Crystal	Symmetry	Case	Theory	Result	measured
hexagonal MoP	-	+2.4% isotropic strain within the (0001) plane	DFT-r2SCAN	volume 14.9 A^3/atom	unstrained MoP (P-6m2): volume = 14.35 Å³/atom (diffraction)
tetragonal Si2W	I4/mmm	+2% strain along the [001] axis, no transverse cell relaxation	DFT-r2SCAN	DOS within ~0.2 eV of E_F 0.077 states/eV per atom	-
Co6NiPt	P4/mmm	-	SevenNet-0 (machine-learned potential)	volume 11.5 A^3/atom	-
Bi2S3	Pnma	+2% uniaxial strain along [010]	PBE+D3(BJ)	reciprocal of the direction-averaged inverse hole effective mass 1.169 m_e; energy difference ΔE with respect to the unstrained lattice 2.049 meV atom⁻¹; σ_uniaxial (tensile > 0) 1.415 GPa	-